DFT results

Ge2TaW (P4/mmm)
functional: DFT (r2SCAN)
calculated band gap: 0.00 eV

As3In4P (Pc)
functional: PBE0
calculated band gap: 1.33 eV

CGe4Si3Sn2 (P3m1), at 8 GPa
functional: DFT-PBEsol
calculated band gap: 0.00 eV

GeN4Si2 (Pm), biaxially strained by -1.2% in the (100) plane
functional: PBE0@PBE
calculated band gap: 5.92 eV

K2SnSe3 (P-1)
functional: HSE06@PBE
calculated band gap: 2.49 eV

AlGaSb2 (Cm), +3.6% uniaxial deformation along [100], cell otherwise fixed
functional: HSE06@PBE
calculated band gap: 0.97 eV

BiInS3, nanosheet
functional: DFT-PBEsol
calculated band gap: 1.42 eV

InC (P63/mmc)
functional: vdW-DF2
remark: doubtful: it relaxed to a cell whose proportions differ from the given one's by over 8%
calculated band gap: 0.00 eV

AsGaInP (R3m), lattice parameters set to InAlPAs values
functional: DFT-PBEsol
calculated band gap: 0.31 eV

Sn4S5Se3 (Cm), +1.6% uniaxial strain along [100]
functional: HSE06@PBE
calculated band gap: 1.18 eV
observed: unstrained SnS1.25Se0.75 (alloy, P-3m1): optical gap = 1.71 eV (300 K, piezoreflectance)

tungsten diselenide, nanosheet
functional: hybrid DFT (HSE06)
calculated band gap: 2.01 eV

Ge3SiO8 (C2/m), +2% uniaxial strain along [001], other dimensions held
functional: HSE06@PBE
calculated band gap: 4.06 eV

AgGaTe2 (I-42d)
functional: HSE06@PBE
calculated band gap: 1.08 eV
observed: band gap = 1.32 eV (chalcopyrite, direct)

AlGa3O6 (R3)
functional: HSEsol
calculated band gap: 4.70 eV
observed: Al0.5Ga1.5O3 (alloy, monoclinic beta, C2/m): band gap = 5.15 eV (film, XPS energy loss onset)

LuO3Y (P63/mmc)
functional: DFT (LDA)
calculated band gap: 3.06 eV

AgF4Sc (P4/mmm), at 16 GPa
functional: GW (G₀W₀@LDA)
calculated band gap: 4.81 eV

MgO6Sn2Zn (R3)
functional: DFT (LDA)
calculated band gap: 2.07 eV

BaSrHf2O6 (Fm-3m), -1% biaxial strain in the (111) plane
functional: HSE06@PBE
calculated band gap: 5.34 eV

AlN2Zr (P-3m1)
functional: optB86b-vdW
calculated band gap: 0.00 eV

sodium tungstate (Fd-3m)
functional: DFT-PBE
calculated band gap: 4.92 eV

AlInN2 (P3m1), +3% uniaxial deformation along [0001], cell otherwise fixed
functional: PBE0@PBE
calculated band gap: 2.13 eV
observed: Al0.5In0.5N (alloy, wurtzite, P63mc): optical gap = 2.56 eV (film, sputtered on sapphire, degenerate n-type 10^20-10^21 cm-3, Burstein-Moss shifted)

SnWS2Se2 (P2/m), at 4 GPa
functional: LDA (VWN)
calculated band gap: 0.00 eV

zinc-blende BP (F-43m), +2.4% biaxial strain in the (110) plane, other dimensions held
functional: DFT-PBEsol
calculated band gap: 0.99 eV
observed: unstrained BP (zinc blende, F-43m): band gap = 2.0 eV

AsClLaRb (R3m)
functional: DFT-PBEsol
calculated band gap: 1.71 eV

molybdenum diselenide, nanosheet
functional: MS2
calculated band gap: 1.54 eV

half-Heusler BiLuPt (F-43m)
functional: HSEsol
calculated band gap: 0.00 eV

AsB6N5 (R32), at 3 GPa
functional: DFT (LDA)
calculated band gap: 1.50 eV

S4SnTi (I-4), +1.5% uniaxial deformation along [001]
functional: HSE03
calculated band gap: 1.63 eV

MoSTe (P63mc)
functional: rev-vdW-DF2
calculated band gap: 0.34 eV

ilmenite-type manganese metastannate, at 9 GPa
functional: DFT-PBEsol
calculated band gap: 0.00 eV

C4Ge3Ti (P3m1)
functional: WC
calculated band gap: 1.04 eV

LiNaNbPS6 (R3)
functional: PBE0@PBE
calculated band gap: 2.26 eV